Simulation summary

formula	symmetry	system	functional	remark	result	lab value
LaAu$_{2}$ZnPb	P4/nmm, No. 129	-	MACE-MPA-0 (machine-learned potential)	-	volume 24.5 A^3/atom	-
Fe3C	P6322	-0.75% biaxial strain in the (0001) plane	PBEsol+DMFT	-	long-time d-shell moment in the paramagnet (maximum over sites) 1.045 Bohr magnetons; largest instantaneous d-electron local moment 2.029 Bohr magnetons; m*/m$_{band}$ 2.462	-
Pt$_{5}$Zn$_{3}$	Cmmm, No. 65	-	TM	doubtful: it includes the strain energy of another functional's geometry	formation energy per atom -0.44 eV atom⁻¹	-
BaB6	Pm-3m	-	MS0	-	volume 11.0 A^3/atom	volume = 11.11 Å³/atom (diffraction)
LiSb$_{3}$O$_{4}$Br$_{2}$	Amm2, No. 38	-	r2SCAN	-	volume 17.6 A^3/atom	-
YHf3N4	P63/mmc	-	optB88-vdW	-	formation energy per atom -2.16 eV atom⁻¹	-
MgPd$_{2}$Ag	Fm$\bar{3}$m, No. 225	-	r2SCAN	-	formation energy per atom -0.44 eV atom⁻¹	-
InSe	C2/m	-	HSE06+D3	doubtful: the k-points may have missed a band edge, or a crossing of bands	calculated min. direct gap 2.204 eV	InSe (rhombohedral, R3m): smallest direct gap = 1.35 eV
KBaHgBi	F$\bar{4}$3m, No. 216	-	PBEsol	-	volume 35.3 A^3/atom	-
ilmenite-type ZnGeO3	R-3	+0.75% shear strain between [0001] and [1-100]	HSE06	-	⟨d$_{NN}$⟩ 1.894 Å; shortest O nearest-neighbour distance 1.867 Å; maximum distance from O to its first-shell neighbors 2.007 Å	-
HfMn$_{3}$Ga$_{8}$	P3m1, No. 156	at 6 GPa	WC	-	net magnetic moment μ 0.80 μB/atom	-
TiAu$_{4}$	I4/m, No. 87	+1.5% uniaxial strain along [110]	EAM (force field)	-	volume 17.5 A^3/atom	-
cubic SrSnO$_{3}$	-	-	HSE03	-	CBM effective mass 0.23 mₑ	-
ZrNb$_{3}$Si$_{2}$	Fmm2, No. 42	-	PBEsol	-	volume 16.6 A^3/atom	-
CuPtNiGa	P4/nmm	on the lattice of PtAuNiGa	PBEsol	-	⟨d$_{NN}$⟩ 2.664 Å; average Cu-site bond length (12 nearest neighbors) 2.696 Å	-
monoclinic CuS₃SnY	P2₁/m	under biaxial strain of +3% in the (001) plane, other dimensions fixed	DD-RSH-CAM+SOC	-	calculated min. direct gap 2.390 eV	-
C5H5Cl3Ti	P21/m	at 0.5 GPa	rVV10	-	direction-averaged hole mass m$_{h}$ (harmonic mean) 3.185 mₑ	-
PbGe$_{3}$O$_{8}$	C2/m, No. 12	on the lattice of SnGe3O8	mBJ	-	CBM effective mass 0.28 mₑ	-
Sn$_{2}$BiScSe$_{2}$S$_{3}$	Cm, No. 8	-	PET-OMat-S (machine-learned potential)	-	volume 27.4 A^3/atom	-
Ti$_{2}$TaNbCo$_{4}$Al$_{4}$	Cm, No. 8	-1.5% biaxial strain in the (001) plane	PET-OMat-S (machine-learned potential)	-	volume 13.9 A^3/atom	-
Hf$_{3}$Co$_{2}$Li$_{3}$	P$\bar{6}$2m, No. 189	on the lattice of Hf3Co2Cu3	r2SCAN	-	⟨d$_{NN}$⟩ 2.498 Å; average Li-site bond length (12 nearest neighbors) 2.847 Å	-
CuBS2	I-42d	-	HSE06	-	calculated electronic band gap 2.77 eV	band gap = 3.61 eV (powder, UV-Vis diffuse reflectance)
Rb$_{2}$LiCrI$_{6}$	P$\bar{3}$m1, No. 164	-2.25% biaxial strain in the (0001) plane	PBEsol	-	largest local magnetic moment (spin contribution) 2.960 Bohr magnetons; magnetocrystalline anisotropy energy (positive for an easy axis) 0.012 meV atom⁻¹; MAE per unit volume (positive for easy-axis anisotropy) 0.053 MJ/m³; orbital moment of the most magnetic element 0.082 Bohr magnetons; strain-induced change in total energy 4.390 meV atom⁻¹; avg. in-plane stress (+ = tension) -0.888 GPa	-
TiNi2Ga	P4/mmm	-0.8% biaxial strain in the (001) plane	r2SCAN	-	volume 12.6 A^3/atom	unstrained TiNi2Ga (Fm-3m): volume = 12.71 Å³/atom (diffraction)
W2VSnS8	P3m1	-	PET-OMat-S (machine-learned potential)	doubtful: it includes the strain energy of another functional's geometry	formation energy per atom -0.48 eV atom⁻¹	-
RbK₂Cu₃As₂ (rubidium potassium copper arsenide)	R3̄m, #166	-	r2SCAN	-	calculated electronic band gap 1.42 eV	-
Nb$_{5}$Mo$_{3}$	P4/mmm, No. 123	at 5 GPa	r2SCAN	-	ΔV/V$_{0}$ -2.242 %	-
Nb$_{3}$Al$_{2}$	P4/mbm, No. 127	at 20 GPa	PBEsol	-	electronic DOS in a window of about ±0.2 eV centered on the Fermi energy 0.363 states/eV per atom	-
Cu$_{2}$CdSnSeTe$_{3}$	Cm, No. 8	-3% uniaxial strain along [100]	MACE-MPA-0 (machine-learned potential)	-	strain-induced change in total energy 3.645 meV atom⁻¹; uniaxial stress σ (positive in tension) -1.297 GPa	-
Sc$_{2}$SbTe	R$\bar{3}$m, No. 166	-	GAM	-	formation energy per atom -0.50 eV atom⁻¹	-
Sc$_{2}$MnCo$_{3}$	P$\bar{3}$m1, No. 164	-	RPA@PBEsol	doubtful: it includes the strain energy of another functional's geometry	formation energy per atom -0.22 eV atom⁻¹	-
MnFeSn	Pnma	-3.6% biaxial strain in the (001) plane, other dimensions held	r2SCAN	-	electronic DOS in a window of about ±0.4 eV centered on the Fermi energy 0.551 states/eV per atom; spin polarisation near the Fermi level -28.00 %; largest local magnetic moment (spin contribution) 3.081 Bohr magnetons	-